Computed values

Measurements on LiTaO3 (R3c) find a volume of 10.57 Å³/atom (293 K, diffraction). PBE gives ferroelectric LiTaO3 [R3c, rhombohedral] a cell volume per atom of 10.8 Å³/atom.
LDA predicts that Cl(S) in a sheet of HfSnS2Se2 (25% Cl substitution) has an average DOS within approximately ±0.4 eV of the Fermi level of 0.185 states/eV per atom.
r2SCAN+rVV10 predicts that a nanosheet of monoclinic ZrPtS2Se2 [Pm, monoclinic] (2-layer slab) (remark: doubtful) has an ionization potential of 6.15 eV.
PBE predicts that a (10-10) film of Nb2C (about 11 Å thick, with W for the outermost Nb) has a ⟨d_NN⟩ of 2.149 Å, a z_max − z_min of the atomic positions of 9.154 Å and a nearest-neighbour separation between a substitutional atom and the host film of 2.048 Å.
PET-OMAD-S (machine-learned potential) gives Nb6C5N [P-31m] a bulk modulus B_0 of 287 GPa.
PBE+D3 predicts that tetragonal ordered Al0.5In0.5N [P4/mmm, tetragonal] has a maximum zone-centre phonon frequency ω_max of the modelled cell of 636.8 cm^-1.
PBEsol gives Bi(Ti) in tetragonal SrTiO3 [P4/mmm, tetragonal] (-0.75% biaxial strain in the (001) plane, 1/8 doping) a unit cell dimension a of 3.867 Å, a cell length c of 3.993 Å, an average distance from the dopant site to its 6 nearest neighbors of 2.072 Å and a per-atom volume change ΔV/V_0 of 2.026 %.
PBEsol gives orthorhombic Sn3Ge3Se3TeS2 [Amm2, orthorhombic] (remark: doubtful: the cell and its end members may not have kept one structure) a mixing energy relative to SnGeSeTe and SnGeSeS in the Amm2 structure of 6.541 meV atom⁻¹.
PBEsol predicts that the (110) surface of Fe2CoNi2 [I4/mmm] (3.5 Å film) has a net magnetization of 1.77 μ_B/atom.
HSE06@PBE predicts that orthorhombic ZnInAlO4 [Imma, orthorhombic] has a calculated electronic band gap of 3.83 eV.
PBE predicts that TaNb2N3 [R32] has a formation energy per atom of -1.14 eV/atom.
Experimentally, bulk CdF2 (Fm-3m) has a smallest direct gap of 8.4 eV. PBE0@PBE gives the (110) facet of fluorite CdF2 [Fm-3m, cubic] (d_slab = 3.8 Å) a calculated E_g^dir of 6.268 eV.
AM05 predicts that the (010) facet of orthorhombic HfTiN [Cmmm, orthorhombic] (d_slab = 11.2 Å) (remark: doubtful: it includes the strain energy of another functional's geometry) has a surface formation energy of 2.97 J/m^2.
PBEsol predicts that neutral Ta(Nb) in trigonal TaNbCN [P3m1, trigonal] (36-atom cell, chemical potentials of the pure elements) has a formation energy E_f of -0.03 eV.
HSE06@PBE gives the (100) facet of tetragonal Ga2AlPAs2 [I-4m2, tetragonal] (d_slab = 7.9 Å) an electron affinity (EA) of 3.84 eV.
r2SCAN gives cubic Cs2YAgF6 [Fm-3m, cubic] a formation energy per atom of -3.22 eV/atom.
PBE+D3 gives rhombohedral Mg2Zn5O7 [R3m, rhombohedral] a calculated widest band gap in the vicinity of the Fermi level of 1.065 eV and a calculated ε(lowest unoccupied) − ε(highest occupied) of 1.065 eV.
r2SCAN+D3(BJ)-ATM gives neutral Va(Mg) in cubic MgTe [Fm-3m, cubic] (in the tellurium-rich limit, using a cell of 54 atoms) a formation energy E_f of 1.25 eV.
LDA gives the (010) facet of orthorhombic FeNiB2 [Pmn2_1, orthorhombic] (d_slab = 5.2 Å) (remark: doubtful: it includes the strain energy of another functional's geometry) a surface formation energy of 2.98 J/m^2.
PBEsol predicts that neutral Va(Se) in wurtzite CdSe [P6_3mc, hexagonal] (in the cadmium-rich limit, using a cell of 36 atoms) has a formation energy E_f of 1.51 eV.
EAM (force field) gives hexagonal NiCu [P-6m2, hexagonal] a cell volume per atom of 11.5 Å³/atom.
PBE+D3(BJ) gives a nanosheet of monoclinic Sb2SeTe2 [Pm, monoclinic] (2-layer slab) a ⟨d_NN⟩ of 2.938 Å, a z_max − z_min of the atomic positions of 17.16 Å and an average layer spacing d_avg of 9.861 Å.
As measured, CoAs2 (P21/c) has a formation enthalpy of -92.1 kJ/mol. PBEsol predicts that monoclinic CoAs2 [P2_1/c, monoclinic] has a formation energy per atom of -0.39 eV/atom.
vdW-DF-cx gives the (11-20) facet of trigonal Al3PAs2 [P3m1, trigonal] (d_slab = 9.9 Å) an electron affinity (EA) of 4.53 eV.
Experimentally, undoped BN (phase not stated) has a band gap of 6.4 eV (300 K, indirect). HSE06@PBE predicts that C(N) in orthorhombic BN [Fmm2, orthorhombic] (+0.75% biaxial strain in the (010) plane, 1/12 doping) has a calculated widest band gap in the vicinity of the Fermi level of 2.010 eV, a calculated ε(lowest unoccupied) − ε(highest occupied) of 1.405 eV, a total magnetic moment per cell of 1 Bohr magnetons and a largest local magnetic moment (spin contribution) of 0.180 Bohr magnetons.
optB88-vdW predicts that orthorhombic SiGeCO2 [C222_1, orthorhombic] (remark: doubtful: it includes the strain energy of another functional's geometry) has a mixing energy relative to Ge2CO2 and Si2CO2 in the I-4m2 structure of -12.88 meV atom⁻¹.
PBEsol gives SrCu2O3 [Cmmm] an average DOS within approximately ±0.2 eV of the Fermi level of 0.305 states/eV per atom.
vdW-DF-C09 predicts that a nanosheet of hexagonal HfTe2 [P6_3mc, hexagonal] (1L) has an E_vac − E_F of 4.84 eV.
LDA gives Cl(O) (3-fold site) in manganite (HMnO2) (1 out of 16) (remark: doubtful: it includes the strain energy of another functional's geometry) a substitution energy E_sub of 3.63 eV.
PBE gives rhombohedral ordered Mg0.5Zn0.5GeO3 [R3, rhombohedral] a second-order elastic constant C44 of 49.30 GPa, a maximum zone-centre phonon frequency ω_max of the modelled cell of 658.9 cm^-1, a Poisson's ratio (Hill) of 0.301, a polycrystalline longitudinal elastic wave velocity v_l of 6.973 km/s, an aggregate shear-wave velocity V_S of 3.722 km/s and a θ_D from elastic constants of 570.4 K.
PET-MAD-S 1.6+D3(BJ) (machine-learned potential) predicts that a nanosheet of monoclinic ordered InSbSe1.5Te1.5 [Cm, monoclinic] (1L) has a cleavage energy E_cl of 0.37 J/m^2.
LDA+U predicts that W(V) in tetragonal ZrVF6 [I4/mmm, tetragonal] (1 out of 4) has a total magnetic moment per cell of 1 Bohr magnetons and a largest local magnetic moment (spin contribution) of 2.651 Bohr magnetons.